Simulation summary

## diindium pentatelluride (In₂Te₅) [I4/m, tetragonal], uniaxial strain ε = +1.5% along [001]
CHGNet 0.3.0 (machine-learned potential) results
volume per atom: 37.1 Å3/atom
measured: unstrained In2Te5 (C2/c): volume = 35.19 Å³/atom (diffraction)

## 4H-germanium [P6₃/mmc, hexagonal], -1% biaxial strain parallel to (0001)
Tersoff (force field) results
remark: without LO-TO splitting
top zone-centre optical mode: 339 1/cm
measured: unstrained Ge (diamond cubic, Fd-3m): highest zone-centre phonon = 300.5 cm⁻¹ (300 K, micro-Raman spectroscopy)

## ilmenite magnesium metastannate
PET-MAD-S 1.6 (machine-learned potential) results
bulk modulus B: 159 GPa

## ScGaAlN₃ [I4mm, tetragonal], uniaxial strain ε = -1.5% along [110]
DFT (PBE) results
remark: doubtful
electron band mass: 0.26 m_e